{"formula": "rutile-type vanadium difluoride", "case": "+0.5% biaxial strain in the (001) plane", "xc": "PBEsol", "unit cell dimension a [Å]": 4.756, "lattice constant c [Å]": 3.230, "observed": "unstrained VF2 (rutile, P42/mnm): a = 4.8, c = 3.24 Å (X-ray diffraction)"}
{"formula": "ZrGa2", "sg": "Cmmm", "case": "Zn substituting for Ga (site 2 of 3), 12.5% Zn", "xc": "PBE", "unit cell dimension a [Å]": 3.995, "b lattice parameter [Å]": 12.97, "lattice constant c [Å]": 4.153, "mean distance between the dopant and its 12 nearest neighbours [Å]": 2.926, "volumetric strain based on volume per atom [%]": -0.455}
{"formula": "InGaAsSb", "sg": "Pmm2", "case": "Sn substituting for Ga, 1 in 8", "xc": "PBEsol", "unit cell dimension a [Å]": 4.364, "b lattice parameter [Å]": 4.322, "lattice constant c [Å]": 6.138, "mean distance between the dopant and its 4 nearest neighbours [Å]": 2.761, "volumetric strain based on volume per atom [%]": 2.099}
{"formula": "O6RuSr2Ti", "sg": "P4/mmm, no. 123", "xc": "PBEsol", "unit cell dimension a [Å]": 5.542, "lattice constant c [Å]": 3.844}
{"formula": "NbSi4Ti", "sg": "F222, no. 22", "case": "Zr incorporated on the Ti sublattice, doped with 25% zirconium", "xc": "LDA", "unit cell dimension a [Å]": 4.789, "b lattice parameter [Å]": 8.253, "lattice constant c [Å]": 8.574, "mean distance between the dopant and its 14 nearest neighbours [Å]": 2.863, "volumetric strain based on volume per atom [%]": 2.055}
{"formula": "CrB-type nickel monoboride", "xc": "PBE", "unit cell dimension a [Å]": 2.948, "b lattice parameter [Å]": 7.361, "lattice constant c [Å]": 2.983, "observed": "a = 2.925, b = 7.396, c = 2.966 Å (diffraction, on the paper's own axes)"}
{"formula": "CdHgS3Zn", "sg": "P3m1, no. 156", "xc": "PBE", "unit cell dimension a [Å]": 4.088, "lattice constant c [Å]": 10.09}
{"formula": "Al2CuTi3", "sg": "P2/m, no. 10", "xc": "PBE", "unit cell dimension a [Å]": 4.822, "b lattice parameter [Å]": 2.859, "lattice constant c [Å]": 6.778, "ρ [g/cm3]": 4.640, "average nearest-neighbor distance [Å]": 2.709, "∠(a, c) of the conventional cell [deg]": 91.10}